With rSCAN, we obtain for the (11-20) surface plane of SrGaSiH (P3m1) (8.4 Å thick) an electron affinity χ of 3.4 eV.
With PBE+D3(BJ), we obtain for Li2Mg3As2Se (P4/mmm) (remark: doubtful: it includes the strain energy of another functional's geometry) an enthalpy of formation of -0.7 eV per atom.
Calculations on a V_O^0 center (site 1 of 4) in Ti2GeSiO8 (C2) (supercell size: 24 atoms, reference: pure elements) with DFT-r2SCAN yield a defect formation enthalpy ΔHf of 3.9 eV.
Calculations on the (101) surface plane of NaGaTe2 (I4/mcm) (15.5 Å thick) with DFT-PBEsol yield a nearest-neighbor distance averaged over all atoms of 2.773 Å, a separation of the film's two opposite outermost atomic planes of 14.21 Å and a smallest interatomic separation of 2.469 Å.
With DFT-PBEsol, we obtain for the (010) surface of Cu2GeSe3 (Cc) (17.6 Å film) a surface energy σ of 0.4 J m⁻².
With DFT-PBE, we obtain for the (11-20) surface plane of InAlPSb (R3m) (6.4 Å thick) an electron affinity χ of 4.8 eV.
With DFT-PBE, we obtain for the (100) surface plane of BaLaGaO4 (I4mm) (6.0 Å thick) a surface energy σ of 0.9 J m⁻².
With DFT-PBE, we obtain for a neutral Pt vacancy in IrPtO4 (P-3m1) (24-atom cell) a mean density of states in a window of roughly ±0.4 eV centred on EF of 0.642 states/eV per atom.
With PET-MAD-S 1.6 (machine-learned potential), we obtain for a Pb_Tl center in Pt5TlSi (P4/mmm) ((001) biaxial strain ε∥ = +2.25% (ordered-cell indexing), 1 of 4 sublattice sites) a ΔE_sub of -0.2 eV.
With DFT-PBEsol, we obtain for SnSi7C8 (Cm) (remark: doubtful: it includes the strain energy of another functional's geometry) an enthalpy of formation of -0.1 eV per atom.
With DFT-PBEsol, we obtain for the (001) surface plane of Ta2NbC3 (I4/mmm) (13.4 Å thick) a workfunction of 3.8 eV.
With DFT-PBE, we obtain for Ni (Fm-3m) a net magnetization of 0.6 Bohr magnetons per atom. As measured, Ni (Fm-3m) has a saturation moment per atom of 0.604 μB (extrapolated to 0 K).
Calculations on MnCoNi2 (Pmmm) with SevenNet-0 (machine-learned potential) (remark: not the ground state) yield a B0 of 131 GPa.
Calculations on the (100) surface plane of Pt2GeSi (Pmn21) (7.3 Å thick) with DFT-PBE yield a workfunction of 4.7 eV.
With DFT-PBEsol, we obtain for SrSnO3 (Imma) an enthalpy of formation of -2.3 eV per atom.
With MACE-MPA-0+D3(BJ) (machine-learned potential), we obtain for cubic Na2S an atomic volume of 23 A^3/atom. As measured, Na2S (Fm-3m) has a volume of 23.39 Å³/atom (diffraction).